DFT results

Q: What does r2SCAN meta-GGA give for the vanadium platinum silicide VPtSi [F$\bar{4}$3m]?
A: The atomic volume is 16.2 Å^3/atom.

Task: estimate the PBE+D3(BJ) result for BiSbSeTe$_{2}$ [R3m] (-0.75% biaxial strain parallel to (0001)).
Answer: energy relative to the unstrained structure 0.894 meV per atom and direction-averaged in-plane stress σ$_{ip}$ (positive for tension) -0.594 GPa

Task: estimate the r2SCAN meta-GGA result for fcc metallic rhodium.
Answer: DOS near E$_{F}$ (about ±0.2 eV) 1.282 states/eV per atom and mean magnitude of the group velocity on the Fermi surface 6.243 10⁵ m/s

Task: estimate the DFT (PBEsol) result for AuSbSe$_{2}$ [P3m1].
Answer: calculated density 6.942 g/cm3, avg. NN distance r$_{NN}$ 2.580 Å, cell length a 4.635 Å, lattice parameter c 6.127 Å and mean distance d$_{avg}$ of the 4 nearest atoms from the Sb site 2.682 Å

Task: estimate the SevenNet-l3i5 (machine-learned potential) result for ordered W$_{0.5}$Mo$_{0.5}$N [Pmm2] (+1.5% [010] uniaxial strain).
Answer: energy relative to the unstrained structure 2.914 meV per atom and uniaxial tensile stress (negative in compression) 5.976 GPa

Task: estimate the DFT (PBEsol) result for MnTi2SnO6 [R3] (+1% biaxial strain in the (0001) plane).
Answer: theoretical VBM–CBM gap 1.17 eV

Q: What does DFT (PBE) give for vacancy-ordered double perovskite rubidium hexabromoplatinate(IV) [Fm$\bar{3}$m]?
A: The K$_{0}$ is 10 GPa.

Task: estimate the RPBE result for the cobalt palladium boride Co$_{3}$PdB$_{2}$ [Fmm2] (ferromagnetic).
Answer: DOS near E$_{F}$ (about ±0.4 eV) 1.033 states/eV per atom, spin polarization near E$_{F}$ -53.39 % and largest atomic spin magnetic moment 1.015 Bohr magnetons

Task: estimate the DFT (PBE) result for D022 vanadium trialuminide.
Answer: cell length a 3.767 Å, lattice parameter c 8.312 Å, calculated density 3.713 g/cm3 and avg. NN distance r$_{NN}$ 2.664 Å
In the lab, it shows a = 3.78, c = 8.33 Å (D0_22).

Q: What does SCAN give for RbSrLaMoO$_{6}$ [F$\bar{4}$3m] (remark: doubtful)?
A: The directionally averaged hole effective mass (harmonic mean) is 2.148 m_0.

Task: estimate the PET-MAD-S 1.6 (machine-learned potential) result for BaSrTiSnO6 [Pmmm] (+2.4% biaxial strain in the (100) plane).
Answer: energy relative to the unstrained structure 15.41 meV per atom and direction-averaged in-plane stress σ$_{ip}$ (positive for tension) 7.515 GPa

Task: estimate the PET-OMat-S (machine-learned potential) result for hexagonal tungsten mononitride [P$\bar{6}$m2].
Answer: atomic volume 10.4 Å^3/atom
In the lab, WN (P-6m2) shows a volume of 10.23 Å³/atom (diffraction).